Calculated properties

Compound & Space group & Case & Theory & Remark & Volume [Å³/atom] & observed \\
\hline
melilite-type MgSr₂Ge₂O₇ & - & -0.5% uniaxial strain parallel to [001] & DFT (PBEsol) & - & 14.7 & - \\
tungstenite (WS₂) & P6₃/mmc, no. 194 & - & GFN1-xTB (tight binding) & - & 17.1 & volume 17.68 Å³/atom (diffraction) \\
MoW & Amm2, no. 38 & +0.75% uniaxial strain parallel to [010] & EAM (force field) & - & 15.9 & - \\
ZrTi2GeO8 & P2 & +1.5% uniaxial strain along [010] & rigid-ion Morse (force field) & - & 11.9 & - \\
LaN₃O₆ & R3m, no. 160 & -2.4% isotropic strain within the (0001) plane & DFT (PBEsol) & - & 12.8 & - \\
TaSiAs & P4/nmm & - & PET-OMAD-S (machine-learned potential) & - & 15.8 & volume 16.03 Å³/atom (diffraction) \\
Cu₄Nb₂TiTa & P4mm, no. 99 & at 4 GPa & SevenNet-l3i5 (machine-learned potential) & - & 14.7 & - \\
VNbTi₂Si₄ & Pmmm, no. 47 & +3% isotropic strain within the (001) plane & DFT (PBEsol) & - & 14.6 & - \\
TiF₂Br₂ & Cmmm, no. 65 & +2% isotropic strain within the (010) plane & DFT (LDA) & - & 23.6 & - \\
PbGeSeTe & P4/mmm, no. 123 & - & DFT (r2SCAN) & - & 29.0 & - \\
In7N5As2 & R3m & - & DFT (PBE) & - & 19.8 & - \\
VPO₃ & R3m, no. 160 & - & CHGNet 0.3.0 (machine-learned potential) & not the ground state; doubtful: it relaxed to a cell whose proportions differ from the given one's by over 8% & 14.1 & - \\